r²SCAN predicts that In2Ca2Sr2N (I41/amd) has a unit-cell parameter a of 5.193 Å, a unit-cell parameter c of 28.57 Å, a ρ of 4.301 g/cm3, a mean distance to the closest neighbouring atom of 2.664 Å and a shortest interatomic distance d_min of 2.345 Å.
HSE12 gives a (11-20)-oriented surface of Ga2IrBa (R-3m) (6.4-Å-thick slab) a computed bandgap of 0.00 eV.
DFT-LDA gives a Pb-on-Al substitution (5-fold site) in andalusite (Al2SiO5) (substituted fraction x = 1/8) (remark: doubtful) a total magnetization of the cell of 0.453 μ_B and a maximum atom-resolved spin moment of 0.125 μ_B.
GGA-PBEsol gives a (11-20)-oriented surface of Al2InNAs2 (P3m1) (9.6-Å-thick slab) a surface energy per unit area of 0.67 J/m^2.
HSE06+D3 gives InSbSe (Pm) a unit-cell parameter a of 6.848 Å, a b-axis lattice constant of 4.066 Å, a unit-cell parameter c of 7.688 Å, a ρ of 5.133 g/cm3, a mean distance to the closest neighbouring atom of 2.698 Å and an average distance d_avg from Se to the 3 nearest atoms of 2.643 Å.
GGA-PBEsol gives Cr substituting for Ti in β-Ti3Au (Pm-3n) (1 in 24) a mean density of states in a window of roughly ±0.4 eV centred on EF of 1.017 states/eV per atom, a spin polarization near the Fermi level of 0.40 %, a total magnetization of the cell of 0.505 μ_B and a maximum atom-resolved spin moment of 1.165 μ_B.
PBEsol+SOC gives a Ru-on-Rh substitution in RhInF6 (R-3) (substituted fraction x = 1/4) (remark: doubtful) a total magnetization of the cell of 0.419 μ_B, a maximum atom-resolved spin moment of 0.355 μ_B and a magnitude of the largest atomic orbital magnetic moment of 0.243 μ_B.
r²SCAN gives ScV2Ga4 (I4/mmm) a unit-cell parameter a of 6.449 Å and a unit-cell parameter c of 5.150 Å. Measurements on ScV2Ga4 (I4/mmm) find a = 6.432, c = 5.216 Å (experimental value quoted from Grin et al.).
r²SCAN gives a (101) film of V2Fe3Al (about 11 Å thick ({310} on the underlying cubic axes), with Co for the outermost Fe) (remark: doubtful) a magnetic moment of 0.19 μ_B/atom.
r²SCAN gives a Lu-on-Sc substitution (next to 1 Fe, 6 Sc and 7 Zn) in Zn5FeSc6 (C2/m) (substituted fraction x = 1/12) a unit-cell parameter a of 8.140 Å, a b-axis lattice constant of 13.91 Å, a unit-cell parameter c of 4.650 Å, a mean distance between the dopant and its 14 nearest neighbours of 3.089 Å and a lattice volume change on a per-atom basis of 1.029 %.
rVV10 predicts that CuNi2S6 (C2/m) has a heat of formation of -0.30 eV atom⁻¹.
DFT-LDA predicts that an Ag-on-Ca substitution in CdCaC2O6 (R-3) (substituted fraction x = 1/4) has a total magnetization of the cell of 0.998 μ_B and a maximum atom-resolved spin moment of 0.363 μ_B.
EAM (force field) predicts that Mo5W4Zr (P4/mmm) has an elastic constant C44 of 120.7 GPa, a Poisson's ratio (Hill) of 0.297, an isotropic aggregate VP of 5.300 km/s, an isotropic aggregate VS of 2.850 km/s and a Debye temperature ΘD from the average sound velocity of 372.1 K.
PET-OMat-S (machine-learned potential) predicts that a Hf-on-Ti substitution in AlZn2Rh4Ti (P4/mmm) (substituted fraction x = 1/4) has a substitution energy E_sub of -0.24 eV.
r²SCAN gives the neutral Hf vacancy (8-fold site) in FeRu4Hf3 (P4/mmm) (calculated in a cell of 32 atoms) (remark: doubtful) a total magnetization of the cell of 17.66 μ_B.
PET-MAD-S 1.6 (machine-learned potential) gives CuAu2Pd5 (I4/mmm) a compression modulus of 155 GPa.
DFT-LDA gives Pd6Se7Cl (Pm) (short dopant–dopant distance) a mean density of states in a window of roughly ±0.4 eV centred on EF of 0.587 states/eV per atom.
HSE gives the (11-20) surface of PdNiF6 (R-3) (12.3 Å film) an electron affinity (EA) of 7.24 eV.
r²SCAN gives the neutral Pt vacancy in Cu5Pt2Mn (Pbam) (calculated in a cell of 32 atoms) a mean density of states in a window of roughly ±0.4 eV centred on EF of 0.303 states/eV per atom, a total magnetization of the cell of 0.056 μ_B and a maximum atom-resolved spin moment of 4.122 μ_B.
MS-PBEl predicts that Ca6NiRhCu2 (Pm) (remark: doubtful: it includes the strain energy of another functional's geometry) has an enthalpy of mixing ΔH_mix from the P21/m end members Ca3RhCu and Ca3NiCu of 1.303 meV atom⁻¹.
r²SCAN predicts that a (110)-oriented surface of Al2Ag2Sr (P4/nmm) (6.6-Å-thick slab) has a surface energy per unit area of 0.92 J/m^2.
r²SCAN+D3(BJ) gives a Zr-on-Ta substitution (site 1 of 2) in V2Ta3CN4 (P-6m2) (substituted fraction x = 1/12) a mean density of states in a window of roughly ±0.4 eV centred on EF of 0.429 states/eV per atom.
GGA-PBEsol gives Ti2WC2Si (P3m1) a mean density of states in a window of roughly ±0.4 eV centred on EF of 0.388 states/eV per atom.
GGA-PBEsol gives a P-on-O substitution (4-fold site) in Bi2AgPtO6 (R3) (substituted fraction x = 1/18) a substitution energy E_sub of 2.00 eV.